DFT results

| crystal | space group | case | theory | remark | result | measured |
|---|---|---|---|---|---|---|
| tetragonal Sr3HfTiO7 | I4mm, tetragonal | +1% biaxial strain in the (110) plane | r²SCAN | - | electron effective mass 0.72 electron masses | - |
| tetragonal SrSnHf2O6 | P4/mmm, tetragonal | - | SevenNet-l3i5 (machine-learned potential) | - | volume 14 Å³ per atom | - |
| rhombohedral AgAlO2 (silver aluminate) | R3m, rhombohedral | at 3 GPa | PET-OMat-S (machine-learned potential) | - | volume 11 Å³ per atom | AgAlO2 (P63/mmc) at ambient pressure: volume 11.09 Å³/atom (diffraction) |
| Sb2Se2Te | - | isolated sheet | PBEsol | - | calculated band gap 0.7 eV | - |
| cubic In4Sb3P | P-43m, cubic | +0.75% uniaxial strain along [110] | MACE-MPA-0+D3(BJ) (machine-learned potential) | - | energy relative to the unstrained cell 0.274 meV/atom; uniaxial stress, positive in tension 0.355 GPa | - |
| LaB12Pb | P4/mmm | - | PBEsol | - | lattice constant a 4.160 Å; lattice constant c 8.341 Å; density 5.473 g/cm³; mean distance to the nearest neighbour 1.871 Å; shortest distance from La to its first shell of neighbours 3.049 Å; longest distance from La to its first shell of neighbours 3.056 Å | - |
| RbRu2Ge2 | Fddd | -1% biaxial strain in the (100) plane | PBE | - | lattice constant a 6.873 Å; lattice constant b 10.52 Å; lattice constant c 12.24 Å; density 6.494 g/cm³; mean distance to the nearest neighbour 2.602 Å; shortest distance from Ru to its first shell of neighbours 2.411 Å | - |
| Sn4S7Se | P3m1 | -1.2% biaxial strain in the (0001) plane | PBE+D3(BJ) | - | lattice constant a 3.645 Å; lattice constant c 23.55 Å; density 4.770 g/cm³; mean distance to the nearest neighbour 2.585 Å; shortest distance from Se to its first shell of neighbours 2.675 Å; longest distance from Se to its first shell of neighbours 2.675 Å | - |
| orthorhombic Hf3ZrC4 | Cmmm, orthorhombic | - | PBE | - | density of states within about 0.2 eV of the Fermi level 0.141 states/eV per atom | - |
| tetragonal Sr2InVO6 | P4/mmm, tetragonal | - | PET-OMAD-S (machine-learned potential) | - | shear modulus (Hill average) 69.64 GPa; Young's modulus (Hill average) 180.7 GPa; elastic constant C11 276.9 GPa; elastic constant C12 96.00 GPa; elastic constant C13 78.93 GPa; elastic constant C33 276.4 GPa | - |
| rhombohedral GeSi5N8 | R-3m, rhombohedral | at 1.5 GPa | HSE06@PBE | - | calculated smallest direct gap 3.658 eV | - |
| orthorhombic CaZnO2 | Cmmm, orthorhombic | - | rigid-ion Morse (force field) | - | lowest optical phonon at the zone centre (negative if imaginary) 30.68 cm⁻¹ | - |
| rhombohedral Ge2Pb3C3Sn2 | R3m, rhombohedral | - | r²SCAN | doubtful: it includes the strain energy of another functional's geometry | formation energy 0.9 eV per atom | - |
| monoclinic TiSiO4 (titanium orthosilicate) | P2, monoclinic | +2% biaxial strain in the (010) plane | PBE | - | energy relative to the unstrained cell 3.270 meV/atom; mean in-plane stress, positive in tension 2.065 GPa | - |
| monoclinic Sc4In3N7 | C2/m, monoclinic | - | PBE | - | lowest optical phonon at the zone centre (negative if imaginary) 127.0 cm⁻¹; mean electronic relative permittivity 9.620; long-wavelength refractive index (mean over directions) 3.102 | - |
| orthorhombic Al3PAs2 | Imm2, orthorhombic | - | PET-OMAD-S (machine-learned potential) | - | volume 22 Å³ per atom | - |